Simulation summary

When wurtzite MgTe (P63mc) (started as wurtzite) is calculated with GW (G0W0@PBE), the computed smallest valence-to-conduction band gap at the same k-point is 3.526 eV. Measurements on it find a band gap of 3.49 eV (β, wurtzite, direct).
We ran MACE-MPA-0 (machine-learned potential) on CaSrPI (Pmm2) and found that its average volume per atom is 43.1 Å^3/atom.
When TiO2 (Fd-3m) (under biaxial strain of +3% in the (001) plane) is calculated with DFT (PBE), the ρ is 1.769 g/cc, the average nearest-neighbor distance is 1.828 angstrom, the minimum first-shell distance around Ti is 1.828 angstrom, the maximum first-shell bond length around titanium is 1.828 angstrom and the perpendicular strain ε_⊥ along the (001) normal is -4.734 %. When unstrained TiO2 (rutile, P42/mnm) is measured, the density is 4245 kg/m³ (calculated from lattice parameters).
When Zr2N2S (P-3m1) (+1.2% biaxial strain in the (11-20) plane) is calculated with DFT (PBEsol), the m_h* (harmonic average over directions) is 0.414 m0, the total energy per atom referenced to zero strain is 3.246 meV atom⁻¹ and the ⟨σ_∥⟩ (tension positive) is 3.160 GPa.
When NbNaN2 (R-3m) (under biaxial strain of +2% in the (0001) plane) is calculated with SCAN, the m_h* (harmonic average over directions) is 0.306 m0, the total energy per atom referenced to zero strain is 12.44 meV atom⁻¹ and the ⟨σ_∥⟩ (tension positive) is 8.810 GPa.
We ran GW (G0W0@PBE) on cubic perovskite AlLaO3 and found that its computed smallest valence-to-conduction band gap at the same k-point is 4.783 eV. Measurements on AlLaO3 (R-3c) find a band gap of 5.6 eV (single crystal, optical measurement).
We ran DFT (PBEsol) on La2Si2O7 (P21/m) (remark: doubtful: two programs disagree under PBEsol) and found that its electron effective mass m* is 0.72 m0.
When GaPO4 (I-4) (+3.6% [110] uniaxial strain) is calculated with DFT (LDA), the average volume per atom is 13.6 Å^3/atom. In experiments on unstrained GaPO4 (P3121), the volume is 12.74 Å³/atom (293 K, diffraction).
When CsCl-type AuLi (Pm-3m) is calculated with DFT (r2SCAN), the electronic density of states near the Fermi level (within about 0.2 eV) is 0.220 states/eV per atom, the C11 is 57.46 GPa, the C12 is 64.17 GPa and the C44 is 42.14 GPa.
When HfSrSb6 (Cm) is calculated with PET-MAD-S 1.6 (machine-learned potential), the average volume per atom is 28.8 Å^3/atom.
We ran DFT (PBEsol) on CuMo (P4/mmm) and found that its lowest zone-center optical phonon frequency (negative if imaginary) is 166.2 cm⁻¹.
We ran RPBE on CSi2O6 (C2) and found that its computed band-gap energy is 6.70 eV.
We ran DFT (PBEsol) on Si6C5Ge (Cm) (+1% biaxial strain in the (001) plane) and found that its electronic density of states near the Fermi level (within about 0.4 eV) is 0.099 states/eV per atom.
When ScYSi2O7 (C2) (+2% [100] uniaxial strain) is calculated with hybrid DFT (HSE06), the computed smallest valence-to-conduction band gap at the same k-point is 6.712 eV.
We ran PET-MAD-S 1.6 (machine-learned potential) on WGeSi (I4mm) and found that its E_form is -0.07 eV atom⁻¹.
We ran DFT (PBE) on SnSc2SrO6 (R32) (under 8 GPa) and found that its ΔV/V is -5.989 %.
We ran DFT (LDA) on diamond-cubic Ge and found that its incompressibility is 73 GPa. When it is measured, the bulk modulus is 74.9 GPa (298 K).
When PtTaS4 (P2/m) is calculated with PBE+D3(BJ), the average volume per atom is 19.1 Å^3/atom.
We ran PET-OMAD-S (machine-learned potential) on GaSc5N6 (C2/m) and found that its E_form is -1.76 eV atom⁻¹.
We ran SevenNet-l3i5 (machine-learned potential) on PtCoMn2 (P4/mmm) and found that its average volume per atom is 13.7 Å^3/atom.
We ran DFT (PBE) on AlHf4N3 (P63/mmc) (lattice parameters set to Ti4AlN3 values) and found that its electronic density of states near the Fermi level (within about 0.4 eV) is 0.199 states/eV per atom.
We ran DFT (PBE) on cubic Cs3Sb and found that its lowest zone-center optical phonon frequency (negative if imaginary) is 33.77 cm⁻¹.
We ran DFT (LDA) on ordered Ga0.5Al0.5N (P3m1) (-2.25% [11-20] uniaxial strain) and found that its lattice parameter a is 3.123 angstrom, its unit-cell edge length c is 5.080 angstrom, its ρ is 4.899 g/cc, its average nearest-neighbor distance is 1.889 angstrom, its minimum first-shell distance around Ga is 1.909 angstrom and its maximum first-shell bond length around gallium is 1.941 angstrom.
We ran DFT (LDA) on Ni4Hg3Sn3 (P2/m) (-1.5% biaxial strain in the (001) plane) and found that its average volume per atom is 16.8 Å^3/atom.